First-principles data

Be1 Ge1 I6 K1 Na1 in No. 146 / PET-MAD-S 1.6+D3(BJ) (machine-learned potential) / G_VRH 3.31 GPa / E_Hill 9.11 GPa / single-crystal elastic constant C11 18.97 GPa / single-crystal elastic constant C12 11.28 GPa / single-crystal elastic constant C13 9.64 GPa / single-crystal elastic constant C33 13.72 GPa
Ba1 Bi1 La1 O6 Zr1 in No. 146 / SevenNet-0 (machine-learned potential) / G_VRH 27.19 GPa / E_Hill 72.54 GPa / single-crystal elastic constant C11 139.6 GPa / single-crystal elastic constant C12 82.40 GPa / single-crystal elastic constant C13 41.58 GPa / single-crystal elastic constant C33 85.26 GPa
K1 P1 Zn1 in No. 187 / optB88-vdW / G_VRH 31.20 GPa / E_Hill 76.80 GPa / single-crystal elastic constant C11 126.2 GPa / single-crystal elastic constant C12 40.72 GPa / single-crystal elastic constant C13 14.89 GPa
Cl1 F2 Na1 Sn1 in No. 11 / PET-MAD-S 1.6 (machine-learned potential) / G_VRH 8.82 GPa / E_Hill 23.91 GPa / polycrystalline Poisson's ratio ν (Hill average) 0.356 / polycrystalline longitudinal sound velocity 3.250 km/s / transverse elastic wave velocity in the polycrystal 1.538 km/s / elastic Debye temperature θ_D 192.5 K
Cd2 Pd1 Y3 in No. 123 / PET-OMat-S (machine-learned potential) / G_VRH 24.98 GPa / E_Hill 66.40 GPa / single-crystal elastic constant C11 91.30 GPa / single-crystal elastic constant C12 52.06 GPa / single-crystal elastic constant C13 53.92 GPa / single-crystal elastic constant C33 81.25 GPa
S2 Sn1 in No. 227 / PBEsol / G_VRH 27.09 GPa / E_Hill 66.64 GPa / single-crystal elastic constant C11 66.16 GPa / single-crystal elastic constant C12 28.65 GPa / single-crystal elastic constant C44 34.66 GPa
Fe3 Pb2 in No. 166 / MACE-MPA-0 (machine-learned potential) / G_VRH 29.45 GPa / E_Hill 76.09 GPa / single-crystal elastic constant C11 92.07 GPa / single-crystal elastic constant C12 44.81 GPa / single-crystal elastic constant C13 39.35 GPa / single-crystal elastic constant C33 120.2 GPa
Ba1 O3 Zr1 in No. 148, in the SrZrO3 lattice / PET-OMat-S (machine-learned potential) / G_VRH 48.29 GPa / E_Hill 129.5 GPa / single-crystal elastic constant C11 228.9 GPa / single-crystal elastic constant C12 123.5 GPa / single-crystal elastic constant C13 77.25 GPa / single-crystal elastic constant C33 213.2 GPa; vs experiment: unstrained Ba1 O3 Zr1 (Pm-3m): shear modulus = 97.2 GPa (polycrystal, 96% dense, 298 K), Young's modulus = 243 GPa
Co3 Nb2 Ru7 in No. 6 / SevenNet-0 (machine-learned potential) / G_VRH 33.90 GPa / E_Hill 97.40 GPa / polycrystalline Poisson's ratio ν (Hill average) 0.437 / polycrystalline longitudinal sound velocity 5.313 km/s / transverse elastic wave velocity in the polycrystal 1.781 km/s / elastic Debye temperature θ_D 251.2 K
Mg1 Pd2 Zr1 in No. 225 / PET-MAD-S 1.6 (machine-learned potential) / G_VRH 25.23 GPa / E_Hill 70.38 GPa / single-crystal elastic constant C11 130.7 GPa / single-crystal elastic constant C12 102.1 GPa / single-crystal elastic constant C44 36.89 GPa / polycrystalline Poisson's ratio ν (Hill average) 0.395
Ge1 Pt6 Si2 in No. 65 / PET-OMAD-S (machine-learned potential) / G_VRH 56.69 GPa / E_Hill 155.9 GPa / Γ-point frequency of the computational cell's topmost phonon branch 399.6 1/cm / energy per atom referenced to the Fmmm atomic arrangement -4.575 meV atom⁻¹ / polycrystalline Poisson's ratio ν (Hill average) 0.375 / polycrystalline longitudinal sound velocity 4.307 km/s
LiCrTe2 in P-3m1 / PBEsol / G_VRH 26.23 GPa / E_Hill 65.35 GPa / single-crystal elastic constant C11 94.20 GPa / single-crystal elastic constant C12 30.42 GPa / single-crystal elastic constant C13 28.87 GPa / single-crystal elastic constant C33 45.73 GPa